Formula, Space group, System, Functional, Remark, Result, measured
TiN (titanium mononitride), -, -, revPBE, -, electronic DOS in a window of about ±0.2 eV centered on the Fermi energy 0.424 states/eV per atom; average vF 7.031 10⁵ m/s, -
Hf2CN, P4/mmm, (100)-plane biaxial strain: +1%, DFT (PBE), -, electronic DOS in a window of about ±0.2 eV centered on the Fermi energy 0.226 states/eV per atom; average vF 8.863 10⁵ m/s; E_strain 4.113 meV/atom; average in-plane stress (σxx + σyy)/2 (tensile > 0) 5.482 GPa, -
Ni (nickel), -, -, PW91, -, electronic DOS in a window of about ±0.2 eV centered on the Fermi energy 1.603 states/eV per atom; average vF 2.905 10⁵ m/s; electron spin polarization in an energy window around EF -78.68 %; largest atomic spin magnetic moment 0.617 μ_B, "ordered moment = 0.6 μB (fcc, for Ni, 0 K, neutron diffraction)"
Cd3Bi2, Pn-3m, -, optB88-vdW, doubtful, electronic DOS in a window of about ±0.2 eV centered on the Fermi energy 0.366 states/eV per atom, -
VRuSi, P31m, in the WRuSi lattice, DFT (PBEsol), "doubtful: the average over energy may be far from the value at the Fermi level itself, and can even change the other way", electronic DOS in a window of about ±0.2 eV centered on the Fermi energy 0.979 states/eV per atom, -
MnAs (manganese arsenide), P63/mmc, initial symmetry P63/mmc, optB88-vdW, -, electronic DOS in a window of about ±0.2 eV centered on the Fermi energy 0.715 states/eV per atom; average vF 3.508 10⁵ m/s; electron spin polarization in an energy window around EF -23.42 %; largest atomic spin magnetic moment 2.759 μ_B; relative energy E_rel (reference: Pnma structure) 32.78 meV/atom, "ordered moment = 3.3 μB (for Mn, 4 K, neutron diffraction)"
Ta4WC5, R-3m, -, revPBE, -, electronic DOS in a window of about ±0.2 eV centered on the Fermi energy 0.337 states/eV per atom, -
AlTaS4, Cmmm, -, r2SCAN meta-GGA, -, electronic DOS in a window of about ±0.2 eV centered on the Fermi energy 0.138 states/eV per atom, -
SrZnOTe, Cmcm, in the SrNiOTe lattice, r2SCAN meta-GGA, -, electronic DOS in a window of about ±0.2 eV centered on the Fermi energy 0.164 states/eV per atom, -
CsMn2P2, I4/mmm, (001)-plane biaxial strain: -0.8%, DFT-LDA, -, electronic DOS in a window of about ±0.2 eV centered on the Fermi energy 0.628 states/eV per atom; electron spin polarization in an energy window around EF -62.83 %; largest atomic spin magnetic moment 1.936 μ_B; E_strain 0.968 meV/atom; average in-plane stress (σxx + σyy)/2 (tensile > 0) -1.069 GPa, "unstrained CsMn2P2 (I4/mmm): ordered moment = 2.94 μB (for Mn, 3.5 K, neutron powder diffraction)"
HfCo2, Fd-3m, -, DFT (PBE), -, electronic DOS in a window of about ±0.2 eV centered on the Fermi energy 1.282 states/eV per atom; electron spin polarization in an energy window around EF -42.22 %; largest atomic spin magnetic moment 0.738 μ_B, -
fluorite PrO2, Fm-3m, at 8 GPa, DFT-LDA, -, electronic DOS in a window of about ±0.2 eV centered on the Fermi energy 2.627 states/eV per atom; average vF 0.431 10⁵ m/s; electron spin polarization in an energy window around EF 100 %; largest atomic spin magnetic moment 1.113 μ_B, "PrO2 (Fm-3m) at ambient pressure: ordered moment = 0.6 μB (for Pr, low temperature, approximate value)"
Nb4W3Mo, Pm, -, optB88-vdW, -, electronic DOS in a window of about ±0.2 eV centered on the Fermi energy 0.611 states/eV per atom, -
TaSi3C4, Pm, under 3 GPa, DFT (PBE), -, electronic DOS in a window of about ±0.2 eV centered on the Fermi energy 0.303 states/eV per atom, -
NbSn2S6, P-3m1, under 6 GPa, rev-vdW-DF2, -, electronic DOS in a window of about ±0.2 eV centered on the Fermi energy 0.243 states/eV per atom, -
infinite-layer CaCoO2, P4/mmm, +2% axial strain along [100] at fixed cross-section, PW91, -, electronic DOS in a window of about ±0.2 eV centered on the Fermi energy 0.770 states/eV per atom; average vF 2.687 10⁵ m/s; electron spin polarization in an energy window around EF -75.45 %; largest atomic spin magnetic moment 1.756 μ_B, -